vdW-DF-cx run on Sn4As3 (space group R-3m) (remark: the same as without the splitting, since it is a metal in vdW-DF-cx) finished: frequency of the highest optical mode at Γ with LO–TO splitting = 165 cm⁻¹
revPBE+D3 run on NASICON-type RbTi2(PO4)3 finished: lattice parameter along the a axis = 8.344 Å, unit-cell parameter c = 23.912 Å; vs experiment: a = 8.35, c = 23.43 Å (rhombohedral)
r²SCAN run on lawrencite (FeCl2) (space group R-3m) finished: formation energy per atom = -1.1 eV atom⁻¹; vs experiment: formation enthalpy -341.79 kJ/mol, or -1.1808 eV/atom (298.15 K)
PBE+D3 run on ZnMoO4 (space group P-1) (remark: D3 may have made this false) finished: average volume per atom = 15 Å³ per atom; vs experiment: volume 14.27 Å³/atom (diffraction)
RPA run on CeB4 (space group P4/mbm), at the r²SCAN equilibrium geometry finished: formation energy per atom = -0.6 eV atom⁻¹
vdW-DF-cx run on BaMn2Sb2 (space group I4/mmm) finished: calculated E_g (direct) = 0.24 eV; vs experiment: band gap 0.41 eV (tetragonal ThCr2Si2-type, four-probe electrical resistivity)
PBE0 run on cubic perovskite RbCaF3 finished: calculated E_g (direct) = 9.49 eV; vs experiment: band gap 10.9 eV
DD-r2SCANH with spin-orbit coupling run on monoclinic Ga2Se3, at the r²SCAN equilibrium geometry finished: calculated E_g (direct) = 2.37 eV; vs experiment: band gap 2.28 eV (optical absorption edge)
LDA run on HoN (space group Fm-3m) finished: average volume per atom = 14 Å³ per atom; vs experiment: volume 14.44 Å³/atom (diffraction)
PBE0 run on CdI2-type CoBr2, cell and atomic positions from r²SCAN+U+rVV10 finished: calculated E_g (direct) = 4.29 eV; vs experiment: CoBr2 (P-3m1): band gap 3.0 eV (film, 1 layer, scanning tunnelling spectroscopy)
BEEF-vdW run on Heusler Pd2TiIn finished: lattice parameter along the a axis = 6.492 Å; vs experiment: a = 6.365 Å
HSE06 run on Ni2SiO4 (space group Fd-3m) finished: average volume per atom = 9 Å³ per atom; vs experiment: volume 9.30 Å³/atom (293 K, diffraction)
GGA-PBEsol run on Cs2ZnGe3Te8 (space group P212121) finished: lattice parameter along the a axis = 8.105 Å, b-axis lattice constant = 12.918 Å, unit-cell parameter c = 18.635 Å; vs experiment: a = 8.134, b = 13.114, c = 18.826 Å (293 K, diffraction, on the paper's own axes)
GGA-PBE run on GdAlO3 perovskite (space group Pnma) finished: average volume per atom = 11 Å³ per atom; vs experiment: volume 10.38 Å³/atom (295 K, diffraction)
vdW-DF-cx run on cubic VO finished: longitudinal sound velocity = 7.63 km/s, transverse speed of sound = 4.24 km/s, Debye temperature θ_D = 640 K; vs experiment: Debye temperature 614 K
GGA-PBEsol run on A15 Nb3Ge finished: total magnetic moment per atom = 0.0 Bohr magnetons per atom
revPBE run on NbIr (space group P4/mmm) finished: lattice parameter along the a axis = 2.882 Å, unit-cell parameter c = 3.903 Å; vs experiment: a = 2.848, c = 3.863 Å (diffraction)
HSE06+D3 run on alpha-BeO finished: B_0 = 237 GPa; vs experiment: bulk modulus 240 GPa
r2SCANh run on omeiite (OsAs2) (space group Pnnm) finished: calculated band gap = 1.3 eV; vs experiment: optical gap 0.9 eV (at 300 K, by optical reflection, on a polycrystal)
PBE+D3 run on bertrandite Be4Si2O7(OH)2 finished: lattice parameter along the a axis = 8.699 Å, b-axis lattice constant = 15.146 Å, unit-cell parameter c = 4.569 Å; vs experiment: a = 8.713, b = 15.268, c = 4.568 Å (diffraction, on the paper's own axes)
GGA-PBE run on FeB-type YNi (space group Pnma) finished: average volume per atom = 20 Å³ per atom; vs experiment: volume 20.34 Å³/atom (diffraction)
r2SCANh run on orthorhombic MoO3 finished: formation energy per atom = -2.0 eV atom⁻¹; vs experiment: formation enthalpy -180.3 kcal/mol (orthorhombic MoO3 type, 298 K)
r2SCANh run on BSb (space group F-43m) finished: lattice parameter along the a axis = 5.235 Å
PBE+U run on orthorhombic Al2W3O12 finished: shear modulus (isotropic average) = 39.7 GPa, E (polycrystalline average) = 98.1 GPa, isotropic Poisson's ratio = 0.236, single-crystal elastic constant C11 = 91.4 GPa, single-crystal elastic constant C12 = 25.1 GPa, single-crystal elastic constant C13 = 27.2 GPa